Calculated properties

formula, symmetry, case, lab value, method, remark, result
MgHg4SSe4, R3m, -, -, r²SCAN+rVV10+SOC, doubtful: it includes the strain energy of another functional's geometry, formation energy -0.48 eV/atom
YPdAgGe₂ (yttrium palladium silver germanide), "I-4m2, no. 119", -, -, HSE06 hybrid DFT, -, volume 18.8 Å³/atom
intermetallic Cu₅In, "P2/m, no. 10", -, -, DFT (PBEsol), doubtful: it relaxed to a cell whose proportions differ from the given one's by over 8%, density of states within about 0.4 eV of the Fermi level 0.321 states/eV per atom; highest zone-centre vibration of the computed cell 240.4 cm⁻¹
ordered IrIn₀.₅Al₀.₅, "P4/mmm, no. 123", -, -, r2SCAN meta-GGA, -, calculated band gap 0.00 eV
Ti2PdNi3Al2, P-4m2, -, -, HSE06 hybrid DFT, -, calculated band gap 0.00 eV
Fe2P-type Pt₂Ge, -, -, -, AM05, -, density of states within about 0.4 eV of the Fermi level 0.243 states/eV per atom
BaPtSnGe₂ (barium platinum tin germanide), "I4mm, no. 107", -, -, MACE-MPA-0 (machine-learned potential), -, shear modulus (Hill average) 28.82 GPa; Young's modulus (Hill average) 75.75 GPa; elastic constant C11 108.2 GPa; elastic constant C12 49.77 GPa; elastic constant C13 47.54 GPa; elastic constant C33 105.6 GPa
TiB₃N₄, "Pm, no. 6", -, -, DFT-LDA, -, density of states within about 0.2 eV of the Fermi level 0.201 states/eV per atom
gupeiite (Fe₃Si), -, uniaxial strain ∥ [001]: -0.8%, "unstrained Fe3Si (D0_3, Fm-3m): saturation moment per atom 1.27 μB (6.5 K, bulk, prepared at 800 C)", DFT (PBEsol), -, magnetic moment 1.18 μB/atom
HfNbV₂C₄ (hafnium niobium vanadium carbide), "Cmmm, no. 65", -, -, r2SCAN meta-GGA, -, density 8.326 g/cm³; mean distance to the nearest neighbour 2.173 Å; lattice constant a 6.213 Å; lattice constant b 8.720 Å; lattice constant c 3.102 Å; mean distance from the V site to its 6 nearest neighbours 2.190 Å
intermetallic AuInSn₂, "P4mm, no. 99", -, -, MACE-MPA-0 (machine-learned potential), -, bulk modulus 53 GPa
In₃Al₄P₆As, "R3m, no. 160", -, -, DFT (PBEsol), -, volume 22.8 Å³/atom
CaZnSn, P63mc, at 0.5 GPa, -, DFT (PBEsol), -, lowest optical phonon at the zone centre (negative if imaginary) 90.87 cm⁻¹
intermetallic CaYZn₄, "Immm, no. 71", -, -, DFT-LDA, doubtful: it includes the strain energy of another functional's geometry, formation energy -0.33 eV/atom
ordered MoSi₀.₅Ge₁.₅, "C2, no. 5", -, -, DFT (PBEsol), -, bulk modulus 183 GPa
scheelite-type ZrSiO₄, -, +0.8% equibiaxial strain in (001), "unstrained ZrSiO4 (I41/a): highest zone-centre phonon 887 cm⁻¹ (298 K, Raman)", PET-OMAD-S+D3(BJ) (machine-learned potential), without LO-TO splitting, highest zone-center phonon 868 cm-1